{"formula": "CdZrN₂", "sg": "P3m1", "xc": "r2SCAN+D4", "volume per atom [Å^3/atom]": 13.8}
{"formula": "LiAgO₂", "sg": "Pnma", "xc": "r2SCAN+rVV10", "volume per atom [Å^3/atom]": 11.2}
{"formula": "beta-Na₂ThF₆", "xc": "r2SCAN", "volume per atom [Å^3/atom]": 13.1}
{"formula": "CsTaB2O6", "sg": "Cm", "xc": "r2SCAN", "volume per atom [Å^3/atom]": 14.6, "lab value": "CsTaB2O6 (Pmn21): volume 14.41 Å³/atom (diffraction)"}
{"formula": "ordered Na₀.₂₅Li₀.₇₅H", "sg": "P4/mmm", "xc": "r2SCAN", "volume per atom [Å^3/atom]": 9.8}
{"formula": "ZrS₃", "sg": "P2₁/m", "xc": "r2SCAN+rVV10", "volume per atom [Å^3/atom]": 20.9}
{"formula": "Cs₂AgPbBr₂Cl₄", "sg": "I4/mmm", "xc": "r2SCAN+rVV10", "volume per atom [Å^3/atom]": 31.6}
{"formula": "Pb₃Sb₂Te₂S₄", "sg": "R3̄m", "xc": "r2SCAN+rVV10", "volume per atom [Å^3/atom]": 27.9}
{"formula": "monoclinic AlNbO₄", "sg": "C2/m", "xc": "optB86b-vdW", "volume per atom [Å^3/atom]": 11.9}
{"formula": "RbBiMo2O8", "sg": "C2/c", "xc": "r2SCAN+rVV10", "volume per atom [Å^3/atom]": 16.8}
{"formula": "NaNbS₃", "sg": "R3c", "xc": "r2SCAN+rVV10", "volume per atom [Å^3/atom]": 21.4}
{"formula": "FeGeSe₂", "sg": "Pc", "xc": "r2SCAN", "volume per atom [Å^3/atom]": 24.1}
{"formula": "CsHI₂Cl₂", "sg": "Cm", "xc": "vdW-DF-cx", "volume per atom [Å^3/atom]": 33.7}
{"formula": "Zr₂Se₃", "sg": "C2/m", "xc": "r2SCAN", "volume per atom [Å^3/atom]": 23.2}
{"formula": "WTcRuGa", "sg": "F-43m", "xc": "r2SCAN", "volume per atom [Å^3/atom]": 14.3}
{"formula": "MgPdCd", "sg": "I4mm", "xc": "r2SCAN", "volume per atom [Å^3/atom]": 17.6}
{"formula": "B1 SrS", "xc": "r2SCAN", "volume per atom [Å^3/atom]": 27.6, "lab value": "volume 27.27 Å³/atom (diffraction)"}
{"formula": "cryolite-type Na₃ScCl₆", "xc": "r2SCAN+rVV10", "volume per atom [Å^3/atom]": 22.9}
{"formula": "HgIBr", "sg": "Cmc21", "xc": "HSE06+D3", "volume per atom [Å^3/atom]": 34.7}
{"formula": "CuAl4Sb3Te2", "sg": "I-4m2", "xc": "r2SCAN", "volume per atom [Å^3/atom]": 28.6}
{"formula": "Rb₂Ge₂Si₂O₇", "sg": "P3̄1m", "xc": "r2SCAN+rVV10", "volume per atom [Å^3/atom]": 15.6}
{"formula": "LaAl", "sg": "Cmcm", "xc": "PBE", "volume per atom [Å^3/atom]": 26.6}
{"formula": "Mg₂Pd₅CdPb₂", "sg": "I4/m", "xc": "r2SCAN", "volume per atom [Å^3/atom]": 17.6}
{"formula": "Sr(OH)F", "sg": "Pmn21", "xc": "r2SCAN", "volume per atom [Å^3/atom]": 14.6}
{"formula": "LuPd2Zn", "sg": "Fm-3m", "xc": "r2SCAN", "volume per atom [Å^3/atom]": 16.9}
{"formula": "HI", "sg": "Cmc2₁", "xc": "r2SCAN+D4", "volume per atom [Å^3/atom]": 29.2, "lab value": "HI (C2/c): volume 28.91 Å³/atom (diffraction)"}
{"formula": "Ca₂OsH₆", "sg": "Fm3̄m", "xc": "r2SCAN", "volume per atom [Å^3/atom]": 10.4}
{"formula": "LaP₃O₉", "sg": "P2₁/c", "xc": "r2SCAN", "volume per atom [Å^3/atom]": 14.0, "lab value": "LaP3O9 (C2221): volume 13.90 Å³/atom (diffraction)"}
{"formula": "Th₂NiAs₂Po₄", "sg": "Amm2", "xc": "r2SCAN+rVV10", "volume per atom [Å^3/atom]": 28.1}
{"formula": "Na₂AuSb", "sg": "P6₃/mmc", "xc": "r2SCAN+rVV10", "volume per atom [Å^3/atom]": 24.3, "lab value": "Na2AuSb (Cmcm): volume 25.62 Å³/atom (diffraction)"}
{"formula": "HgZn(AsO4)(OH)", "sg": "Pnma", "xc": "r2SCAN+rVV10", "volume per atom [Å^3/atom]": 11.4, "lab value": "volume 11.56 Å³/atom (295 K, diffraction)"}
{"formula": "PbYO₂Cl", "sg": "I4mm", "xc": "r2SCAN", "volume per atom [Å^3/atom]": 19.5}